MACE-MPA-0+D3(BJ) (machine-learned potential) gives half-Heusler yttrium platinum bismuthide (uniaxially strained by -0.8% along [001]) (remark: without LO-TO splitting) a highest-frequency Γ mode without LO–TO splitting of 161 cm^-1.
DFT-LDA gives MgCdHgTe3 in P3m1 (remark: without LO-TO splitting) a highest-frequency Γ mode without LO–TO splitting of 266 cm^-1.
r2SCAN meta-GGA predicts that Cs2SnI6 in Fm-3m (-3% biaxial strain in the (001) plane) (remark: without LO-TO splitting) has a highest-frequency Γ mode without LO–TO splitting of 165 cm^-1.
MACE-MPA-0 (machine-learned potential) predicts that Pb2TiSnO6 in P4/mmm, No. 123 (remark: without LO-TO splitting) has a highest-frequency Γ mode without LO–TO splitting of 704 cm^-1.
DFT (PBEsol) gives MgCdZn4O6 in Cm, No. 8 (remark: without LO-TO splitting) a highest-frequency Γ mode without LO–TO splitting of 569 cm^-1.
DFT (PBE) predicts that ordered Mg0.5Zn0.5O in P3m1, No. 156 (uniaxial strain ∥ [0001]: +3.6%, transverse dimensions constant) (remark: without LO-TO splitting) has a highest-frequency Γ mode without LO–TO splitting of 494 cm^-1.
rVV10 gives ordered Sn0.5Ge0.5S in Pmn21, No. 31 (at 8 GPa) (remark: without LO-TO splitting) a highest-frequency Γ mode without LO–TO splitting of 305 cm^-1.
DFT-LDA gives PbFCl-type zirconium oxysulfide (uniaxially strained by -3% along [110]) (remark: without LO-TO splitting) a highest-frequency Γ mode without LO–TO splitting of 630 cm^-1.
SevenNet-0 (machine-learned potential) predicts that TiMoSi in P-62m, No. 189 (remark: without LO-TO splitting) has a highest-frequency Γ mode without LO–TO splitting of 396 cm^-1.
PET-OMat-S (machine-learned potential) predicts that RuCoGa2 in P4/mmm (remark: without LO-TO splitting) has a highest-frequency Γ mode without LO–TO splitting of 228 cm^-1.
DFT (PBE) predicts that Ag2CeAs2 in P-3m1, No. 164 (-1% equibiaxial strain in (10-10)) (remark: without LO-TO splitting) has a highest-frequency Γ mode without LO–TO splitting of 171 cm^-1.
r2SCAN meta-GGA gives ordered In0.75Ga0.25P in Amm2, No. 38 (remark: without LO-TO splitting) a highest-frequency Γ mode without LO–TO splitting of 345 cm^-1.
DFT (PBEsol) predicts that wurtzite aluminum nitride in P63mc, No. 186 (-2.4% biaxial strain in (10-10), no Poisson relaxation) (remark: without LO-TO splitting) has a highest-frequency Γ mode without LO–TO splitting of 753 cm^-1. Measurements on AlN (F-43m) find a highest zone-centre phonon of 646 cm⁻¹ (film, infrared spectroscopic ellipsometry).
GFN1-xTB (tight binding) gives Ga3Al3PAs5 in P3m1, No. 156 (remark: without LO-TO splitting) a highest-frequency Γ mode without LO–TO splitting of 412 cm^-1.
MACE-MPA-0 (machine-learned potential) gives CoNi2Cu2 in R3m (remark: without LO-TO splitting) a highest-frequency Γ mode without LO–TO splitting of 257 cm^-1.
PET-OMat-S (machine-learned potential) predicts that fct CoPt (remark: without LO-TO splitting) has a highest-frequency Γ mode without LO–TO splitting of 206 cm^-1.
DFT (PBEsol) predicts that lithium hexafluorozirconate in P-31m, No. 162 (+1% biaxial strain in (0001), no Poisson relaxation) (remark: without LO-TO splitting) has a highest-frequency Γ mode without LO–TO splitting of 565 cm^-1.
Stillinger-Weber (force field) gives Hg6S5Se in P3m1 (remark: without LO-TO splitting) a highest-frequency Γ mode without LO–TO splitting of 347 cm^-1.
SevenNet-0 (machine-learned potential) predicts that LaAuSi in I41md, No. 109 (remark: without LO-TO splitting) has a highest-frequency Γ mode without LO–TO splitting of 284 cm^-1.
DFT-LDA predicts that ordered MgSe0.8Te0.2 in I-4m2, No. 119 (remark: without LO-TO splitting) has a highest-frequency Γ mode without LO–TO splitting of 333 cm^-1.
DFT (PBEsol) gives AgCuPdBi in F-43m (remark: without LO-TO splitting) a highest-frequency Γ mode without LO–TO splitting of 131 cm^-1.
DFT (PBEsol) predicts that LaCu2 in P6/mmm (at 3 GPa) (remark: without LO-TO splitting) has a highest-frequency Γ mode without LO–TO splitting of 220 cm^-1.
DFT-LDA gives MoSSe in P-6m2, No. 187 (remark: without LO-TO splitting) a highest-frequency Γ mode without LO–TO splitting of 464 cm^-1. As measured, MoSSe (Janus 2H-type monolayer, P3m1) has a highest zone-centre phonon of 441 cm⁻¹ (monolayer, 298 K, Raman).
DFT-LDA predicts that wurtzite cadmium selenide (remark: without LO-TO splitting) has a highest-frequency Γ mode without LO–TO splitting of 192 cm^-1.